Simulation summary

compound	symmetry	method	remark	result	expt.
AgMg2Ga	R3m	optB88-vdW	-	average v_F 8.699 10⁵ m/s	-
cubic perovskite LaFeO3	-	PBEsol	doubtful	cell volume per atom 11.0 Å³/atom	LaFeO3 (Pnma): volume = 12.11 Å³/atom (diffraction)
La2InFeO6	R-3	optB86b-vdW	not the ground state	maximum spin magnetic moment on a single atom 3.962 μB	-
VMo5	Cmmm	PET-OMAD-S (machine-learned potential)	-	cell volume per atom 14.9 Å³/atom	-